First-principles data

r2SCAN+rVV10 predicts that BaAlGe in P-6m2, #187 has a density of 4.67 g/cm³, an energy above competing phases of -19 meV/atom, a cohesive energy of 3.93 eV/atom and a states at Fermi level of 0.46 per eV per atom.
DFT (r2SCAN) gives B2 PdAl a shear modulus of 60 GPa and a Young's modulus of 161 GPa.
DFT (r2SCAN) predicts that the (110) surface of PtCd in P4/mmm has a work function of 4.4 eV.
DFT (PBEsol) predicts that ZnSiBiSb in R3m, #160 has a formation energy of 0.2 eV/atom.
DFT (r2SCAN) gives CuHgTe$_{2}$(110) in I-42d, #122 a surface energy of 0.3 J/m2.
DFT (r2SCAN) predicts that the (111) surface of GdGa in Cmcm has a surface energy of 1.1 J/m2.
DFT (r2SCAN) predicts that TaRuPd$_{2}$ in I4/mmm, #139 has a net magnetic moment of 0.2 μB/atom.
DFT (r2SCAN) gives magnesium orthogermanate (Mg$_{2}$GeO$_{4}$) in Imma, #74 a volume of 10 Å³/atom. Measurements on Mg2GeO4 (Fd-3m) find a volume of 10.01 Å³/atom (diffraction).